Calculated properties

Calculations on Cs2ZrI6 (Fm-3m) (+1.6% biaxial strain in the (001) plane, other dimensions held) with PBEsol yield a calculated bandgap of 1.68 eV.
With revPBE, we obtain for YFe₂ (P6₃/mmc, No. 194) a density of states N(E) averaged over approximately EF ± 0.4 eV of 1.021 states/eV per atom, a spin polarization P close to the Fermi level of -20.70 % and a maximum site-projected spin moment of 1.799 μ_B. Measurements on YFe2 (MgCu2 type, Fd-3m) find an ordered moment of 1.77 μB (for Fe).
With LDA, we obtain for ordered In₀.₅Ga₀.₅AlO₃ (R3, No. 146) (biaxially strained by -2.4% in the (0001) plane) an E_strain of 18.77 meV atom⁻¹ and an average in-plane stress (σxx + σyy)/2 (tensile > 0) of -13.31 GPa.
With PBEsol, we obtain for Sn₅SiGe₆ (P3m1, No. 156) (-3% biaxial strain parallel to (112̄0), zero out-of-plane strain) a ⟨dNN⟩ of 2.484 Å, a shortest bond length from Sn to its first coordination sphere of 2.565 Å and a longest center-to-vertex distance in the Sn coordination polyhedron of 2.752 Å.
Calculations on a free-standing 2D crystal of WReTe₄ with r²SCAN (remark: doubtful: it includes the strain energy of another functional's geometry) yield a heat of formation of 0.02 eV/atom.
With PET-OMat-S (machine-learned potential), we obtain for Li₂WO₃ (C2/c, No. 15) (remark: doubtful: it relaxed to a cell whose proportions differ from the given one's by over 8%; without LO-TO splitting) a highest Γ-point phonon frequency of 751 1/cm.
Calculations on a sheet of GaSBr (+1% biaxial strain in its plane) with PBEsol+SOC (remark: doubtful) yield a me* of 0.32 m₀.
With RPBE, we obtain for Rb₄CuPBr₃ (P6̄m2, No. 187) a density of states N(E) averaged over approximately EF ± 0.2 eV of 0.261 states/eV per atom and a maximum site-projected spin moment of 0.001 μ_B.
With PBEsol, we obtain for Ba₂BiTaO₆ (R3̄, No. 148) (biaxially strained by +1.5% in the (101̄0) plane) a volume of 15.8 Å3/atom.
Calculations on Ca₄Co₁₃B₄ (Cmmm, No. 65) with PBE yield a volume of 13.7 Å3/atom.
Calculations on CrGa₂B₂ (Imm2, No. 44) with PBE yield a heat of formation of 0.23 eV/atom.
Calculations on ZnTe (zinc telluride) (biaxially strained by +0.75% in the (001) plane) with MACE-MPA-0 (machine-learned potential) yield a volume of 30.0 Å3/atom. When unstrained ZnTe (F-43m) is measured, the volume is 28.08 Å³/atom (diffraction).
Calculations on Li₃Ru₃PdO₈ (R3̄m, No. 166) (at the lattice parameters of Li₃Fe₃PdO₈) with LDA yield a calculated bandgap of 0.00 eV.
With PW91, we obtain for BaNi₂As₂O₈ (R3̄, No. 148) a calculated smallest valence-to-conduction band gap at the same k-point of 1.749 eV.
With rVV10, we obtain for SnZnO2 (P21/m) (remark: doubtful) a mh* (harmonic average over directions) of 1.052 m₀.
Calculations on CuScCl₄ (P2/m, No. 10) with PBE+D3(BJ) (remark: without LO-TO splitting) yield a highest Γ-point phonon frequency of 327 1/cm.
Calculations on In3GaN3As (Pm) (-2.4% uniaxial strain along [100]) with r²SCAN yield a longest center-to-vertex distance in the As coordination polyhedron of 2.497 Å and a ⟨ε⊥⟩ of 0.768 %.
Calculations on beta-sodium disulfide (P6₃/mmc, No. 194) (6 GPa) with PBE yield a lowest q = 0 optical phonon frequency ν_opt (minus sign if imaginary) of 93.08 1/cm, an ε∞ (isotropic average) of 4.540 and a long-wavelength index of refraction (isotropic average) of 2.131.
With PET-MAD-S 1.6 (machine-learned potential), we obtain for RbH (P63/mmc) a volume of 32.3 Å3/atom. Measurements on RbH (Fm-3m) find a volume of 27.35 Å³/atom (298 K, diffraction).
With revPBE, we obtain for a sheet of WMo2S6 an ionization energy of 5.75 eV.
Calculations on CeRuPO (P4/nmm, No. 129) (10 GPa) with PBEsol yield a volume of 14.5 Å3/atom.
With PBEsol, we obtain for Pd₃CuIn₂ (P6̄m2, No. 187) (12 GPa) a calculated bandgap of 0.00 eV.
With SCAN, we obtain for Ge (germanium) a volume of 22.8 Å3/atom. In experiments on it, the volume is 22.63 Å³/atom (298 K, diffraction).
Calculations on FeCoPt (I4mm) with MACE-MPA-0 (machine-learned potential) yield a compression modulus of 197 GPa.
With PBE, we obtain for MoCoNiSi₆ (I4mm, No. 107) (biaxially strained by +1.5% in the (001) plane) a lattice parameter a of 3.696 Å, a unit-cell edge length c of 18.68 Å, a calculated density of 4.974 g/cm³, a ⟨dNN⟩ of 2.348 Å, a shortest bond length from Mo to its first coordination sphere of 2.593 Å and a longest center-to-vertex distance in the Mo coordination polyhedron of 2.639 Å.
Calculations on TiPtSi (Pnma) (-1.5% biaxial strain in the (001) plane) with PET-MAD-S 1.6 (machine-learned potential) yield a volume of 14.5 Å3/atom.
Calculations on a free-standing 2D crystal of YCl₃ (yttrium(III) chloride) (strained +0.75% along both in-plane axes) with PBE yield an ionization energy of 8.39 eV.
With rSCAN, we obtain for SiO₂ (silicon dioxide) (P6₂22, No. 180) (remark: doubtful: it includes the strain energy of another functional's geometry) a ΔE relative to Imma of -7.39 meV atom⁻¹.
Calculations on LaYO₃ (lanthanum yttrium oxide) (P3m1, No. 156) (+2.4% biaxial strain parallel to (0001), zero out-of-plane strain) with PW91 (remark: doubtful) yield a mh* (harmonic average over directions) of 1.282 m₀.
Calculations on SnGe3S2Se2 (Pm) (-2.4% uniaxial strain along [010]) with rev-vdW-DF2 (remark: doubtful) yield a me* of 0.39 m₀.
With r²SCAN, we obtain for Mo3Ru3P2 (Pm) a density of states N(E) averaged over approximately EF ± 0.2 eV of 0.672 states/eV per atom.
Calculations on Y2TaNbO8 (C2) (-1.5% uniaxial strain along [010]) with PW91 yield an E_strain of 1.658 meV atom⁻¹ and an applied uniaxial stress (σ > 0 for tension) of -2.889 GPa.